DFT results

DFT (PBEsol) gives chalcopyrite lithium gallium telluride (remark: without LO-TO splitting) a highest optical phonon frequency at Γ of 321 cm^-1. When LiGaTe2 (I-42d) is measured, the highest zone-centre phonon is 340 cm⁻¹ (Raman and infrared spectra).